Simulation summary

Ag<sub>5</sub>Al<sub>2</sub> (space group I4/mmm) by r2SCAN (remark: doubtful: the k-mesh, or the interpolation on it, may be too coarse) → a 3.156 Å, c-axis length 23.22 Å
As10Te3 (space group R-3m), at 3 GPa by r2SCAN+D3(BJ) → a 3.833 Å, c-axis length 68.21 Å, theoretical density 6.497 g/cm³, ⟨d<sub>NN</sub>⟩ 2.636 Å, shortest Te–X distance (X in the first shell) 2.761 Å, d<sub>max</sub> from Te to its first coordination shell 2.913 Å
Pb3Hg2S4Te (space group R3m), at 2 GPa by r2SCAN → a 4.146 Å, c-axis length 50.32 Å, theoretical density 8.504 g/cm³, ⟨d<sub>NN</sub>⟩ 2.889 Å, shortest Hg–X distance (X in the first shell) 2.799 Å, d<sub>max</sub> from Hg to its first coordination shell 2.986 Å
niobium pentaiodide (space group P-1) by r2SCAN+D3(BJ) → a 7.061 Å, unit cell dimension b 7.653 Å, c-axis length 10.39 Å, theoretical density 5.167 g/cm³, ⟨d<sub>NN</sub>⟩ 2.721 Å, shortest Nb–X distance (X in the first shell) 2.649 Å; vs experimental value: a = 7.591, b = 10.322, c = 6.977 Å (X-ray diffraction, on the paper's own axes); NbI5 (monoclinic, P21/c): density 5.32 g/cm³ (298 K)